Calculations on ScZn2Se3F in P-6m2 with PBEsol yield a V/N of 17 Å^3/atom.
With GFN1-xTB (tight binding), we obtain for Cu3Cl2Br in Immm a V/N of 18 Å^3/atom.
Calculations on β1-trinickel silicide ((111) biaxial strain, ε∥ = +3.6%, ε⊥ = 0) with PBE yield an average Fermi velocity of 1.611 10⁵ m/s, an E_strained − E_unstrained of 44.84 meV per atom and an average in-plane stress (tensile positive) of 16.54 GPa.
Calculations on a two-dimensional (2D) nanosheet of WVSe₂Te₂ (+6% uniaxial strain along the shortest lattice vector) with PBEsol (remark: doubtful) yield a workfunction of 4.8 eV.
Calculations on In₄P₂NSb in Cm with PBEsol yield a V/N of 24 Å^3/atom.
With MACE-MPA-0 (machine-learned potential), we obtain for SrZnOTe in Cmcm (remark: without LO-TO splitting) a highest Γ-point phonon frequency of 590 1/cm.
Calculations on ordered Mg₀.₅Zn₀.₅SiO₃ in R3 with LDA yield a calculated band gap of 4.8 eV.
Calculations on 2H-CuScO2 in P63/mmc (-1% biaxial strain in the (0001) plane) with GLLB-SC yield a me* of 0.74 m0.
Calculations on ordered SrHf₀.₅Zr₀.₅N₂ in C2/m with GLLB-SC yield a calculated minimum direct band gap of 2.094 eV.
Calculations on InAl₃AsBi₃ in Cm ((001) biaxial strain, ε = +2.4%) with r2SCAN yield a unit-cell parameter a of 15.05 angstrom, a unit-cell parameter b of 4.546 angstrom, a length of lattice vector c of 7.586 angstrom, a calculated density of 5.859 g/cc, an average nearest-neighbour interatomic distance of 2.667 angstrom and a smallest first-neighbour distance of aluminum of 2.516 angstrom.
Calculations on ordered Si₀.₅Sn₀.₅ in P6₃mc with HSE06@PBE yield a calculated band gap of 0.7 eV.
With PET-MAD-S 1.6 (machine-learned potential), we obtain for ZrSi₂O₆ in C222 ((010) biaxial strain, ε = +1.5%) an E_strained − E_unstrained of 3.092 meV per atom and an average in-plane stress (tensile positive) of 1.986 GPa.
With PBEsol, we obtain for SnCuPF in P4/mmm a lowest Γ-point phonon frequency excluding acoustic modes (imaginary reported as negative) of -102.3 1/cm.
With PET-OMat-S (machine-learned potential), we obtain for Ni5AuSn2 in Amm2 (-4.5% uniaxial strain along [010], other dimensions held) an E_strained − E_unstrained of 22.84 meV per atom and a σ (uniaxial, tension positive) of -12.69 GPa.
With PET-OMat-S (machine-learned potential), we obtain for SbFeO3 in R3c a bulk modulus K of 52 GPa.
Calculations on Li₂TiWO₆ in R3 with PBEsol+U yield a calculated band gap of 2.9 eV.
Calculations on TiPd₂Ir in Fm3̄m with optB88-vdW yield a N(E) within ~0.2 eV of EF of 0.896 states/eV per atom and an average Fermi velocity of 2.868 10⁵ m/s.
Calculations on monoclinic tungsten trioxide in P2₁/c with PBEsol yield a formation energy from the elements of -2.2 eV atom⁻¹. When it is measured, the formation enthalpy is -842.7 kJ/mol, or -2.184 eV/atom (monoclinic, 298 K).
Calculations on HfGe₃O₈ in Cmmm ((001) biaxial strain, ε = -2.4%) with PET-MAD-S 1.6 (machine-learned potential) yield an E_strained − E_unstrained of 14.94 meV per atom and an average in-plane stress (tensile positive) of -10.26 GPa.
Calculations on ferroelectric LiTaO3 in R3c with PBE yield a formation energy from the elements of -2.8 eV atom⁻¹. Experiment gives it a formation enthalpy of -1416 kJ/mol (rhombohedral, powder, 298 K, oxide melt solution calorimetry with thermochemical cycle).
With PET-MAD-S 1.6+D3(BJ) (machine-learned potential), we obtain for 8H-silicon carbide in P6₃mc (under uniaxial strain of -0.8% in the [11̄00] direction) a V/N of 10 Å^3/atom. In the lab, unstrained SiC (8-layer polytype, P63mc) shows a volume of 10.34 Å³/atom (diffraction).
Calculations on ordered Ba₀.₅Sr₀.₅RuO₃ in Amm2 with revTPSS (remark: doubtful: it includes the strain energy of another functional's geometry) yield a formation energy from the elements of -1.7 eV atom⁻¹.
Calculations on a sheet of WSSe with HSE06@PBE yield an E_vac − E_VBM of 5.5 eV.
Calculations on NaCuH₂S₂ in Pccm ((010) biaxial strain, ε = -0.5%) with r2SCAN yield a unit-cell parameter a of 4.662 angstrom, a unit-cell parameter b of 6.581 angstrom, a length of lattice vector c of 6.346 angstrom, a calculated density of 2.604 g/cc, an average nearest-neighbour interatomic distance of 1.759 angstrom and a smallest first-neighbour distance of sulfur of 1.353 angstrom.
With PBE, we obtain for RbScHf2O6 in Amm2 a harmonic average of the effective mass of holes over crystal directions of 1.841 m0.
With PBE, we obtain for rutile titanium dioxide in P4₂/mnm a G_Hill of 109.1 GPa, a Hill-averaged Young's modulus of 278.4 GPa, a C11 of 258.0 GPa, a C12 of 169.0 GPa and a C13 of 146.9 GPa. Experiment gives TiO2 (P42/mnm) a shear modulus of 115 GPa (rutile), a Young's modulus of 283 GPa (rutile, ceramic), a C11 of 273 GPa (rutile, single crystal, 293 K), a C12 of 178 GPa (rutile, single crystal, 298 K, adiabatic) and a C13 of 149.57 GPa (rutile, single crystal, 298 K).
With PBE, we obtain for cesium monosilicide in I4₁/acd ((100) biaxial strain, ε = +2.25%) a calculated band gap of 1.0 eV.
With BLYP, we obtain for a two-dimensional (2D) nanosheet of V₂FeO₆ a N(E) within ~0.2 eV of EF of 0.688 states/eV per atom, a spin polarization near EF of -44.79 % and a maximum local spin moment of 3.044 μ_B.
Calculations on ordered Ti₀.₅Hf₀.₅C in R3m with SevenNet-0 (machine-learned potential) yield a G_Hill of 31.41 GPa, a Hill-averaged Young's modulus of 88.66 GPa, a C11 of 215.5 GPa, a C12 of 153.3 GPa, a C13 of 144.1 GPa and a C33 of 193.2 GPa.
Calculations on ordered Ge₀.₃₁₂₅Si₀.₆₈₇₅ in Pm ((001) biaxial strain, ε = -1%) with Tersoff (force field) yield an E_strained − E_unstrained of 2.728 meV per atom and an average in-plane stress (tensile positive) of -2.122 GPa.
Calculations on SnSi₅C₆ in R3 with GFN1-xTB (tight binding) yield a C13 of 80.24 GPa, a C33 of 435.6 GPa, a C44 of 95.54 GPa, a VRH Poisson's ratio of 0.243, an empirically predicted hardness HV of 17.98 GPa and a longitudinal sound speed in the polycrystalline material of 9.418 km s⁻¹.
With GFN1-xTB (tight binding), we obtain for Ga4AsN3 in P-43m a V/N of 15 Å^3/atom.